{"compound": "Cu1 Mg4 Pt1", "space_group": "I422, tetragonal", "method": "r²SCAN", "free-carrier plasma frequency [eV]": 6.08, "rms band velocity at the Fermi level [×10⁵ m/s]": 8.72, "product of resistivity and mean free path [×10⁻¹⁶ Ω m²]": 12.6, "lowest Drude plasma frequency [eV]": 5.06, "maximum Drude plasma frequency [eV]": 6.53, "figure of merit ρλ along the optimal transport axis [×10⁻¹⁶ Ω m²]": 11.2}
{"compound": "Mo3 W1", "space_group": "P2/m, monoclinic", "method": "r²SCAN", "B0 [GPa]": 285}
{"compound": "Ag1 Rb4 S8 U3", "space_group": "R-3m, rhombohedral", "method": "r2SCAN+rVV10", "enthalpy of formation [eV/atom]": -1.58}
{"compound": "Cr1 Fe1 La2 O6", "space_group": "P21/c, monoclinic", "method": "r2SCAN+U", "bulk/shear modulus ratio": 2.01, "speed of sound (longitudinal) [km/s]": 6.70, "transverse sound velocity [km/s]": 3.67, "average acoustic velocity [km/s]": 4.09, "ΘD [K]": 531, "minimum lattice thermal conductivity κ_min [W/m-K]": 1.5}
{"compound": "Ag1 Ca2 Pd1", "space_group": "P21/m, monoclinic", "method": "r²SCAN", "unscreened Drude plasma energy [eV]": 4.52, "lowest of the three principal unscreened plasma energies [eV]": 3.99, "position of the lowest plasmon resonance [eV]": 8.76, "plasmonic quality factor −ε1/ε2 at 633 nm": 0.82, "solar absorptance of an opaque sample [%]": 39, "daylight transmittance of a 10 nm film [%]": 41}
{"compound": "potassium thorium phosphate (KTh2(PO4)3)", "space_group": "C2/c, monoclinic", "method": "r²SCAN", "mean K Bader volume [Å³]": 20.5, "mean Th Bader volume [Å³]": 16.8, "mean P Bader volume [Å³]": 2.8, "mean O Bader volume [Å³]": 15.0}
{"compound": "Mg1 Ni1 O8 P2 Sr1", "space_group": "P-1, triclinic", "method": "r2SCAN+U", "enthalpy of formation [eV/atom]": -2.74}
{"compound": "Cr1 Pd3 S4", "space_group": "P-43m, cubic", "method": "r²SCAN", "dNN(Cr–S) [Å]": 2.18, "dNN(Pd–S) [Å]": 2.35}
{"compound": "Ga1 Y1", "space_group": "Cmcm, orthorhombic", "method": "r²SCAN", "d(log moment)/d(log volume)": -0.27, "B [GPa]": 72.0}
{"compound": "Ga1 Ni1 Zn2", "space_group": "P63/mmc, hexagonal", "method": "r²SCAN", "average volume per atom [Å^3/atom]": 13.7}
{"compound": "TiNbSnC", "space_group": "P63mc", "method": "r²SCAN", "enthalpy of formation [eV/atom]": -0.65}
{"compound": "Co2 In1 Ti2", "space_group": "Immm, orthorhombic", "method": "r²SCAN", "mean-field ordering temperature [K]": 629, "Curie–Weiss temperature [K]": 445}
{"compound": "Au2 Y1 Zn1", "space_group": "Fm-3m, cubic", "method": "r²SCAN", "intensity reflection coefficient at 450 nm [%]": 51, "intensity reflection coefficient at 550 nm [%]": 72, "intensity reflection coefficient at 633 nm [%]": 78, "intensity reflection coefficient at 650 nm [%]": 79}
{"compound": "InTe", "space_group": "P-6m2", "method": "r2SCAN+rVV10", "bulk/shear modulus ratio": 1.72, "speed of sound (longitudinal) [km/s]": 2.69, "transverse sound velocity [km/s]": 1.54, "average acoustic velocity [km/s]": 1.71, "ΘD [K]": 155, "minimum lattice thermal conductivity κ_min [W/m-K]": 0.30, "experimental value": "InTe (I4/mcm): Debye temperature 169 K (single crystal, calorimetric, T^3 term of the specific heat)"}
{"compound": "Li1 Pm2 Rb1 Se4", "space_group": "Cmcm, orthorhombic", "method": "HSE", "remark": "4f levels left out", "calculated min. direct gap [eV]": 2.30}
{"compound": "Nb1 O10 V3", "space_group": "P-4m2, tetragonal", "method": "r2SCAN+rVV10", "ΔE(VB1–VB2) [eV]": 0.69}
{"compound": "Na6PtGe2", "space_group": "R-3m", "method": "r²SCAN", "Re εr at 633 nm wavelength": -4.7, "imaginary dielectric function ε2(633 nm)": 6.2}
{"compound": "Al7Se10", "space_group": "R32", "method": "r2SCAN+rVV10 shifted to the HSE06 gap", "direct optical absorption onset E_onset at 1 μm⁻¹ [eV]": 3.25, "calculated optical absorption onset relative to Eg [eV]": 0.21, "direct optical absorption onset E_onset at 10 μm⁻¹ [eV]": 4.14, "α_dir(589 nm) [per μm]": 0.00, "limiting efficiency of a 0.5-micrometre-thick solar cell based on the direct absorption spectrum [%]": 2.3}
{"compound": "Rb3CuCd2F9", "space_group": "C2/m", "method": "r²SCAN", "enthalpy of formation [eV/atom]": -2.59}
{"compound": "Ag1 Ca1 Cu1 Si2", "space_group": "I-4m2, tetragonal", "method": "r²SCAN", "D(EF) [per eV per atom]": 0.26}
{"compound": "Mg4 Sc1 Y1", "space_group": "Immm, orthorhombic", "method": "r²SCAN", "⟨q_Bader⟩(Y) [e]": 0.71, "⟨q_Bader⟩(Sc) [e]": 0.37}
{"compound": "Ag3 Ba2 Te4", "space_group": "Cmce, orthorhombic", "method": "r2SCAN+rVV10", "enthalpy of formation [eV/atom]": -0.98}
{"compound": "BaSrMnSe3", "space_group": "Pnma", "method": "r2SCAN+rVV10 shifted to the HSE06 gap", "static refractive index n(0)": 2.33, "clamped-ion dielectric permittivity ε(∞)": 5.42, "n at 589 nm": 2.47, "static electronic birefringence": 0.003, "birefringence Δn at 589 nm": 0.008, "direct optical absorption onset E_onset at 1 μm⁻¹ [eV]": 3.04}
{"compound": "Ba2 O5 W1", "space_group": "Pnma, orthorhombic", "method": "r²SCAN", "elastic constant C44 [GPa]": 47.3, "elastic constant C55 [GPa]": 49.9, "elastic constant C66 [GPa]": 40.2}